formula & space group & system & measured & functional & remark & volume [Å3/atom] \\
\hline
LaCo$_2$BSi & I4mm & - & - & SOGGA & - & 14.2 \\
SnMoSe$_4$ & Cm & - & - & optPBE-vdW & - & 24.7 \\
gallium(III) sulfide (Ga$_2$S$_3$) & C2/m & - & Ga2S3 (Cc): volume = 21.34 Å³/atom (294 K, diffraction) & r2SCAN+D3(BJ) & - & 22.5 \\
In5N2PAs2 & R3m & - & - & PET-OMAD-S (machine-learned potential) & - & 22.1 \\
BeCuGaTe3 & Cm & - & - & mBEEF & - & 25.5 \\
Zr$_6$GaGe & P$\bar{6}$m2 & - & - & r²SCAN & - & 20.5 \\
Sr$_2$SeTe & R3m & - & - & DFT-LDA & - & 31.9 \\
TlInO$_2$ & R$\bar{3}$m & - & - & PBEsol+D3 & - & 15.3 \\
tantalum hemicarbide (Ta$_2$C) & R$\bar{3}$m & - & Ta2C (P-3m1): volume = 13.77 Å³/atom (293 K, diffraction) & r2SCAN+D3(BJ)+SOC & - & 13.8 \\
Fe$_2$PbO$_4$ spinel & - & - & - & GGA-PBEsol & not the ground state & 12.6 \\
HfAgZn$_2$ & F$\bar{4}$3m & - & - & optB86b-vdW & - & 16.6 \\
LaCo$_3$B$_2$ & P6/mmm & - & - & LDA+U & - & 10.8 \\
TiIrRhIn & I-4m2 & +0.5% biaxial strain in the (001) plane & - & r²SCAN & - & 15.7 \\
Ba2CaB2O6 & R-3m & - & Ba2CaB2O6 (C2/m): volume = 13.76 Å³/atom (diffraction) & AM05 & - & 13.7 \\
Sc2HfN2 & Immm & - & - & PET-OMat-S (machine-learned potential) & - & 14.1 \\
InGa$_3$P$_3$Sb & R3m & - & - & r2SCAN+D4+SOC & - & 23.4 \\
InGa$_3$SbAs$_3$ & Pm & - & - & HSE & - & 25.7 \\
Mg$_3$Zn$_2$O$_5$ & R$\bar{3}$m & - & - & GGA-PBEsol & - & 9.5 \\
YZrSnC & P$\bar{6}$m2 & - & - & PET-OMAD-S (machine-learned potential) & - & 19.4 \\
GaTaO4 & Cmmm & - & - & GGA-PBEsol & - & 10.9 \\
aluminum antimonate (AlSbO$_4$) & Cmmm & - & - & r²SCAN & - & 10.2 \\
K2BaSrI6 & R3 & -1.5% biaxial strain in the (0001) plane & - & r²SCAN & - & 50.1 \\
ScGa$_2$AlN$_4$ & P3m1 & - & - & GGA-PBEsol & - & 11.8 \\
LaY$_2$NC$_2$ & P$\bar{3}$m1 & under biaxial strain of +2% in the (0001) plane & - & r2SCAN+SOC & - & 17.5 \\
CdAgPt2In2 & P-4m2 & - & - & GGA-PBEsol & - & 20.9 \\
aluminum nitride (AlN) & Fm$\bar{3}$m & +0.8% uniaxial deformation along [111] & unstrained AlN (P63mc): volume = 10.43 Å³/atom (diffraction) & PET-OMAD-S (machine-learned potential) & - & 8.3 \\
Mg2SnHg3Se3Te3 & Cm & - & - & GGA-PBEsol & - & 31.2 \\
CsPbCO$_3$F & P$\bar{6}$m2 & under biaxial strain of +1.5% in the (0001) plane & unstrained CsPbCO3F (P-6m2): volume = 18.35 Å³/atom (293 K, diffraction) & GGA-PBEsol & - & 18.1 \\
3R-silver gallium oxide & - & - & AgGaO2 (Pna21): volume = 13.59 Å³/atom (293 K, diffraction) & DFT-LDA & - & 11.5 \\
Si$_3$C & P$\bar{3}$m1 & - & - & GGA-PBEsol & - & 14.5 \\
GeF4 & I-43m & at 1 GPa & GeF4 (I-43m) at ambient pressure: volume = 16.50 Å³/atom (diffraction) & r2SCAN+D3(BJ) & - & 14.2 \\
SeTe$_2$ & P1 & - & - & rVV10 & - & 32.4 \\